Calculated properties

Formula  Symmetry  System  Theory  Remark  Mean atomic volume [Å³ per atom]  observed
Cd6STe5  P3m1  -  GGA-PBEsol  -  33  -
aluminum antimonide (AlSb)  Cmcm  -  r²SCAN  doubtful: it relaxed to a cell whose proportions differ from the given one's by over 8%  25  AlSb (F-43m): volume 28.86 Å³/atom (diffraction)
γ-GaSe  -  external pressure of 1.5 GPa  HSE06+D3  -  24  GaSe (P63/mmc) at ambient pressure: volume 24.24 Å³/atom (diffraction)
LaTlInSbSe4  P2/m  -  r²SCAN  -  30  -
lanthanum molybdenum oxide (La$_2$Mo$_4$O$_{15}$)  P2$_1$/c  -  r²SCAN  -  15  -
LaCoInGaBi  P-1  Pmmm site ordering  r²SCAN  -  24  -
Co4Pt5Cu  P4/mmm  +1% biaxial strain in the (001) plane  MACE-MPA-0 (machine-learned potential)  -  14  -
Ni$_5$In intermetallic  Cmmm  spin polarization neglected  r²SCAN  -  12  -